Calculations on a sheet of Janus PtSSe in P3m1 (2 layers) with vdW-DF-C09 yield a calculated band gap of 0.41 eV.

Calculations on the (0 1 0) facet of monoclinic TaWC₂ in C2/m (t_film = 4.7 Å) with GGA-PBE yield a calculated band gap of 0.00 eV.

As measured, GaAs (phase not stated) has a band gap of 1.42 eV (crystalline material). With RPBE, we obtain for wurtzite gallium arsenide a calculated band gap of 0.21 eV.

Calculations on GeSi3C3Sn in Cm with HSE06 hybrid DFT yield a calculated band gap of 0.50 eV.

Experimentally, bulk Y2O3 (Ia-3) has a band gap of 5.7 eV. With r2SCAN+D3(BJ)-ATM, we obtain for the (11-20) surface of A-type Y2O3 in P-3m1 (9.2 Å film) a calculated band gap of 3.16 eV.

With PBE+SOC, we obtain for tetragonal Sr₄InBi in P4mm a calculated band gap of 0.00 eV.

Measurements on Si0.5Ge0.5 (alloy, amorphous) find an optical gap of 1.43 eV (film, hydrogenated a-Si,Ge:H, about 50 at.% Ge, magnetron sputtered, Tauc plot). Calculations on the (101̄0) facet of rhombohedral ordered Si₀.₅Ge₀.₅ in R3̄m (H-capped slab of thickness 6.9 Å) with r2SCAN meta-GGA yield a calculated band gap of 1.69 eV.

Calculations on a (001)-oriented film of CoO (cobalt(II) oxide) (about 12 Å thick, with magnesium in place of the outermost cobalt) with DFT-LDA yield a calculated band gap of 0.00 eV.

Calculations on monoclinic ordered Al₀.₂₅In₀.₂₅Ga₀.₅As in Pm with GGA-PBEsol (remark: doubtful: the gap is so narrow that the bands may be crossed or inverted) yield a calculated band gap of 0.14 eV.

With GGA-PBEsol, we obtain for a sheet of Pt4Te3SSe4 a calculated band gap of 1.07 eV.

With GGA-PBE, we obtain for triclinic Li₄SeSO₈ in P1̄ a calculated band gap of 4.50 eV.

Calculations on monoclinic ordered Cd₀.₂Zn₀.₈Te₀.₆Se₀.₄ in Cm with HSE06@PBE yield a calculated band gap of 1.01 eV.

With HSE06@PBE, we obtain for the (100) surface of SrHBr in P4/nmm (10.5 Å film) a calculated band gap of 4.68 eV.

With HSE06@PBE, we obtain for gamma-yttrium disilicate a calculated band gap of 6.83 eV.

With PW91, we obtain for tetragonal FeCu in P4/mmm a calculated band gap of 0.00 eV.

Calculations on cubic HfOS (hafnium oxysulfide) in P2₁3 with DFT-LDA yield a calculated band gap of 2.61 eV.

Calculations on a sheet of Ga6TeSe5 with DFT-LDA yield a calculated band gap of 1.88 eV.

Calculations on the (010) surface of Si2P2O in Cmc21 (9.5 Å film) with PBE0@PBE yield a calculated band gap of 2.51 eV.

Measurements on bulk KHg2 (Imma) find a band gap of 0 eV (a metal, no gap). With DFT-LDA, we obtain for the (1 1 0) facet of orthorhombic KHg₂ in Imma (t_film = 6.5 Å) a calculated band gap of 0.00 eV.

In the lab, MgTiO3 (R-3) shows a band gap of 3.7 eV (298 K). Calculations on geikielite (magnesium titanate) with r2SCAN meta-GGA yield a calculated band gap of 3.96 eV.

With r2SCAN meta-GGA, we obtain for the (0 0 1) facet of eta-AuSn₄ in Ccce (t_film = 12.9 Å) a calculated band gap of 0.00 eV.

Measurements on bulk InN (wurtzite, P63mc) find a band gap of 0.7 eV (298 K, approximate). With r2SCAN meta-GGA, we obtain for the (112̄0) facet of InN (indium nitride) (t_film = 5.4 Å) a calculated band gap of 0.56 eV.

Experimentally, WSSe (P3m1) has an optical gap of 1.9 eV (film, 1 layer, 0 K, photoluminescence). Calculations on a sheet of WSSe in Cm (2 layers) with DFT-LDA yield a calculated band gap of 1.23 eV.

Calculations on trigonal YLuO₃ in P3m1 with GGA-PBEsol yield a calculated band gap of 4.17 eV.

Calculations on a sheet of SiC with GGA-PBEsol yield a calculated band gap of 2.50 eV.

Calculations on wulfenite (PbMoO4) in I41/a with GGA-PBEsol yield a calculated band gap of 2.53 eV.

With SCAN, we obtain for the (0 0 1) facet of monoclinic Ga₂Ge₂O₇ in C2/c (t_film = 13.9 Å) a calculated band gap of 3.13 eV.

Calculations on the (0 1 0) facet of monoclinic ordered MgSe₀.₇₅Te₀.₂₅ in Cm (t_film = 10.8 Å) with DFT-LDA yield a calculated band gap of 2.57 eV.

Experimentally, Ca2PbO4 (Pbam) has an optical gap of 2.94 eV (from a Tauc plot, at an unstated temperature, by diffuse reflectance, on a powder). With GGA-PBEsol, we obtain for orthorhombic Ca₂PbO₄ (calcium plumbate) in Pbam a calculated band gap of 1.54 eV.

Calculations on monoclinic CoIr₃Si₄ in Pm with PBE+rVV10L yield a calculated band gap of 0.00 eV.

Experimentally, GaAlO3 (alloy, R-3c) has a band gap of 6.45 eV (film, XPS energy-loss onset). With GGA-PBE, we obtain for the (0 0 1) facet of monoclinic GaAlO₃ (t_film = 16.8 Å) a calculated band gap of 1.45 eV.

Calculations on ZrSi2O6 in C222 with HSE03 yield a calculated band gap of 6.45 eV.